Computed values

Ta in Im-3m by spline MEAM (force field) -> volume per atom 18 Å³ per atom [experiment: volume 18.01 Å³/atom (diffraction)]
hexagonal WC, +3.6% [1-100]/[11-20] shear strain by r2SCAN meta-GGA -> density of electronic states g(E) within roughly 0.2 eV on either side of the Fermi level 0.127 states/eV per atom, strain energy per atom 10.35 meV atom⁻¹, shear stress 8.858 GPa
stishovite (SiO2), under 5 GPa by PET-OMat-S (machine-learned potential) -> volume per atom 8 Å³ per atom [experiment: SiO2 (P42/mnm) at ambient pressure: volume 7.76 Å³/atom (diffraction)]
ordered Ge0.75Si0.25 in Cm, monoclinic, +4.5% [001]/[010] shear strain by MACE-MPA-0 (machine-learned potential) -> strain energy per atom 7.882 meV atom⁻¹, shear stress 2.485 GPa
δ-WN in P-6m2, hexagonal, biaxial ε_∥ = +2%, (0001) plane by GGA-PBE -> lowest zone-centre optic mode frequency (negative when imaginary) 424.1 1/cm
NiCoRu in I4mm, tetragonal by MACE-MPA-0 (machine-learned potential) -> K_0 227 GPa
In4P2NSb in R3m, rhombohedral by GGA-PBEsol -> density of electronic states g(E) within roughly 0.2 eV on either side of the Fermi level 0.128 states/eV per atom
Sn4Ge3 in C2/m, monoclinic by optB88-vdW -> volume per atom 28 Å³ per atom
AgSbSSe in R3m, rhombohedral by GGA-PBEsol (remark: doubtful: it includes the strain energy of another functional's geometry) -> formation enthalpy 0.0 eV atom⁻¹
In2Si2O7 in C2/m, -2.4% uniaxial strain along [100] by HSE06@PBE -> calculated smallest valence-to-conduction band gap at the same k-point 4.707 eV
BiAlO3 in R-3, rhombohedral, under biaxial strain of +2.4% in the (0001) plane, other dimensions fixed by PBE+D3(BJ) -> lowest zone-centre optic mode frequency (negative when imaginary) 103.6 1/cm
ZnMg3Si2O8 in R-3m, rhombohedral, biaxial ε_∥ = +2.4%, (0001) plane by SevenNet-0 (machine-learned potential) -> volume per atom 10 Å³ per atom